r2SCAN+rVV10 gives stannite-type CuZn2InSe4 a net magnetic moment of 0.00 μB per atom.

r2SCAN+U gives CrVBO7 (P1) a net magnetic moment of 0.00 μB per atom.

G0W0@r2SCAN predicts that NdBr2F (No. 194) (remark: 4f levels left out) has a least direct gap by G0W0 from r2SCAN of 6.36 eV and an excess of the least direct gap over the band gap by G0W0 from r2SCAN of 0.00 eV.

GGA-PBEsol predicts that fluorite-type ScH2 (No. 225) has a calculated band gap of 0.00 eV.

a learned potential, at 300 K with vibrations, on a structure that the potential relaxed and DFT didn't gives Na2Mg3C6Cl8 (No. 164) a volume at 300 K with vibrations by a learned potential of 19.05 Å³ per atom.

r²SCAN gives Sr2Mn2OSe2F2 (No. 139) a largest atomic moment of 3.94 μB, a magnetisation of 0.00 T and a lead of parallel spins over the best other order of -161 meV per magnetic atom.

GGA-PBE gives beta-K2CO3 (C2/c) a formation energy of -1.77 eV per atom. Measurements on K2CO3 (P21/c) find a formation enthalpy of -1150.2 kJ/mol (powder, 298.15 K, solution calorimetry).

GGA-PBE predicts that NaMnCrF6 (No. 102) has a volume of 13.1 Å³ per atom. Measurements on NaMnCrF6 (P321) find a volume of 12.98 Å³/atom (diffraction).

r²SCAN gives ScWN3 (No. 33) a density of 8.16 g/cm³ and a cohesive energy of 6.38 eV/atom.

r²SCAN predicts that sulvanite Cu3VS4 (P-43m) has a net magnetic moment of 0.00 μB per atom.

r²SCAN predicts that LaIrAl2 (No. 63) has a density of 7.64 g/cm³, a cohesive energy of 5.43 eV/atom and a states at Fermi level of 0.707 per eV per atom.

r²SCAN gives MgCdTe2 (R3m) a volume of 34.5 Å³ per atom.

r2SCAN+U+rVV10 predicts that CrRuCl6 (No. 5) has a net magnetic moment of 0.00 μB per atom.

r²SCAN gives LaYNb2O8 (C2) a density of 5.71 g/cm³ and a cohesive energy of 7.07 eV/atom.

GGA-PBE gives GdPd2Al3 (No. 191) a density of 6.95 g/cm³, an energy above competing phases of -27 meV/atom, a cohesive energy of 4.41 eV/atom and a states at Fermi level of 0.44 per eV per atom.

r²SCAN predicts that NiAcO3 (No. 221) has a largest atomic moment of 1.04 μB, a magnetisation of 0.20 T and a size of the spin polarisation at Fermi level of 100 %.